First-principles data

| Crystal | Space group | System | Method | Mean atomic volume [A^3/atom] | experimental value |
|---|---|---|---|---|---|
| Ge3 Se8 Sr2 | C2/m | at 1 GPa | DFT (LDA) | 25.3 | - |
| Sb1 Sn1 | R3m | - | r2SCAN+rVV10 | 34.6 | Sb1 Sn1 (Fm-3m): volume = 28.79 Å³/atom (diffraction) |
| Au1 Pd1 Ti1 | I4mm | uniaxial [110] strain of -2% | DFT-PBEsol | 15.6 | - |
| Br2 Cl4 Hf1 Na2 | C2/m | - | PET-OMat-S (machine-learned potential) | 33.4 | - |
| Cu8 Ta1 | I4/mmm | - | DFT-PBEsol | 12.3 | - |
| Ir1 Ta1 | Pnma | - | PET-OMat-S (machine-learned potential) | 16.4 | Ir1 Ta1 (Pmma): volume = 15.47 Å³/atom (diffraction) |
| cubic inverse perovskite Ca$_{3}$SiO | - | - | SCAN | 20.7 | Ca3SiO (Pnma): volume = 20.98 Å³/atom (diffraction) |
| Ag2 As2 Ba1 | I4/mmm | uniaxial [001] strain of +1.6% | TPSS | 23.5 | unstrained Ag2 As2 Ba1 (I4/mmm): volume = 23.02 Å³/atom (295 K, diffraction) |
| NaCl-type CdSe | - | uniaxial [001] strain of -0.75% | DFT-r2SCAN | 23.0 | unstrained CdSe (P63mc): volume = 28.05 Å³/atom (diffraction) |
| Co3 Ni1 Pt1 | R3m | uniaxial [010] strain of -1.5% | PET-OMat-S (machine-learned potential) | 12.0 | - |
| Al1 Bi3 Ni12 | P4/mmm | - | DFT-r2SCAN | 12.9 | - |
| W2Au10Zn3Pd | Amm2 | -1% biaxial strain in the (001) plane | DFT-PBEsol | 16.0 | - |